Simulation summary

Task: estimate the HISS result for TiNbC (space group R-3m).
Answer: calculated electronic band gap 0.0 eV

Q: What does HSE06+D3(BJ) give for orthorhombic FeAs2O (space group Pmc2_1, No. 26) (-1.2% uniaxial strain parallel to [100])?
A: The calculated electronic band gap is 1.6 eV.

Task: estimate the DFT-HSE06 result for delta-YH2.
Answer: calculated electronic band gap 0.0 eV

Q: What does revTPSS give for trigonal HfZrSnSe6 (space group P312, No. 149)?
A: The calculated electronic band gap is 0.0 eV.

Q: What does DFT-HSE06 give for monoclinic ordered Ga0.5Al0.5Sb (space group C2/m, No. 12)?
A: The calculated electronic band gap is 0.5 eV.

Task: estimate the DD-RSH-CAM result for orthorhombic Ag2Sc4BiAsSe4 (space group C222, No. 21).
Answer: calculated electronic band gap 2.3 eV

Task: estimate the DFT (LDA) result for L12 TiAl3 (space group Pm-3m, No. 221) (+1% uniaxial deformation along [110], cell otherwise fixed).
Answer: calculated electronic band gap 0.0 eV
As measured, unstrained TiAl3 (phase not stated) has a band gap of 0 eV (metallic, no gap).

Q: What does DD-r2SCANH give for tetragonal Ga2AlP3 (space group I-4m2, No. 119) (+1% (001) biaxial strain)?
A: The calculated electronic band gap is 2.3 eV.

Q: What does MS-PBEl give for orthorhombic WRh2 (space group Immm, No. 71)?
A: The calculated electronic band gap is 0.0 eV.

Q: What does DFT-HSE06 give for corundum V2O3 (+1% (11-20) biaxial strain) (remark: doubtful: it relaxed to a cell whose proportions differ from the given one's by over 8%)?
A: The calculated electronic band gap is 1.1 eV.
When unstrained V2O3 (phase not stated) is measured, the band gap is 0.6 eV (approximate, insulating phase below about 150 K).

Q: What does DFT-r2SCAN give for orthorhombic Ga2NAs (space group Pmc2_1, No. 26)?
A: The calculated electronic band gap is 0.0 eV.

Q: What does r2SCAN0 give for rhombohedral K2BaMo2O8 (space group R-3m, No. 166) (-2% uniaxial strain parallel to [1-100])?
A: The calculated electronic band gap is 7.0 eV.

Task: estimate the DFT-HSE06 result for orthorhombic Hf6W3Pd2Au (space group Cmmm, No. 65).
Answer: calculated electronic band gap 0.0 eV

Q: What does DFT-HSE06 give for monoclinic Mg2HfGe3O10 (space group Cm, No. 8)?
A: The calculated electronic band gap is 4.7 eV.

Q: What does N12-SX give for tetragonal PtZnGe4N4 (space group P4_2/mcm, No. 132)?
A: The calculated electronic band gap is 2.5 eV.

Q: What does DD-PBE0 give for theta-Al2O3 (space group C2/m, No. 12) (+1.6% uniaxial strain parallel to [100])?
A: The calculated electronic band gap is 7.9 eV.
Measurements on unstrained Al2O3 (θ, C2/m) find a band gap of 7.4 eV.

Task: estimate the GW (G₀W₀@HSE06) result for monoclinic BiBr3 (space group C2/m, No. 12).
Answer: calculated electronic band gap 4.2 eV

Q: What does HISS give for orthorhombic PbSi4C (space group Imm2, No. 44) (-3.6% uniaxial strain parallel to [010])?
A: The calculated electronic band gap is 0.0 eV.

Q: What does DFT-HSE06 give for delafossite PdCoO2 (at 5 gigapascals)?
A: The calculated electronic band gap is 0.0 eV.
As measured, PdCoO2 (delafossite, R-3m) at ambient pressure has a band gap of 0 eV (metallic, no gap).

Q: What does AM05 give for orthorhombic ordered Hg0.25Mg0.75Te (space group Amm2, No. 38) (+1% uniaxial strain parallel to [001])?
A: The calculated electronic band gap is 0.9 eV.

Q: What does DFT-HSE06 give for Ti2Ru4NiAl3 (space group P4mm)?
A: The calculated electronic band gap is 0.0 eV.

Task: estimate the DFT-HSE06 result for tetragonal CsCdSb (space group P4/nmm, No. 129).
Answer: calculated electronic band gap 0.0 eV

Task: estimate the r2SCAN+rVV10+SOC result for tetragonal IrRhIn2 (space group P4/mmm, No. 123).
Answer: calculated electronic band gap 0.0 eV

Q: What does DD-r2SCANH give for orthorhombic Cs2Sn2Br5I (space group Amm2, No. 38)?
A: The calculated electronic band gap is 1.8 eV.
Experiment gives Cs2Sn2Br5I (alloy, Pm-3m) a band gap of 1.71 eV (diffuse reflectance).

Task: estimate the DFT-r2SCAN result for tetragonal La2RhCuC (space group P4/mmm, No. 123).
Answer: calculated electronic band gap 0.0 eV

Task: estimate the evGW0@r2SCAN result for monoclinic In2GaAlN4 (space group Pm, No. 6).
Answer: calculated electronic band gap 1.5 eV

Q: What does DFT-HSE06 give for Ta2VN3 (space group Amm2)?
A: The calculated electronic band gap is 0.0 eV.

Task: estimate the DFT-HSE06 result for MnSb2O6 (space group P-31m).
Answer: calculated electronic band gap 2.7 eV
As measured, MnSb2O6 (P321) has a band gap of 1.78 eV (nanostructure, photoacoustic spectroscopy).

Task: estimate the DFT-HSE06 result for AlLaZnIn2 (space group I-4m2).
Answer: calculated electronic band gap 0.0 eV

Task: estimate the DFT-HSE06 result for tetragonal Ca2Au (space group I4/mmm, No. 139).
Answer: calculated electronic band gap 0.0 eV

Task: estimate the RS-DDH result for sphalerite ZnTe (applied [110]–[001] shear of +1.5%).
Answer: calculated electronic band gap 2.1 eV
Experiment gives unstrained ZnTe (F-43m) a band gap of 2.26 eV.

Q: What does DFT-HSE06 give for tetragonal MgB2C2 (space group I4/mcm, No. 140)?
A: The calculated electronic band gap is 1.5 eV.